crystal  symmetry  case  functional  result  measured
Sn4S3Se2Te3  Pm  -1.2% uniaxial strain along [010]  PBE+D3(BJ)  d_max from Te to its first coordination shell 2.944 Å; mean ε_trans 0.393 %  -
hcp Y  P63/mmc  -  CHGNet 0.3.0 (machine-learned potential)  cell volume per atom 33 Å3/atom  volume 33.18 Å³/atom (diffraction)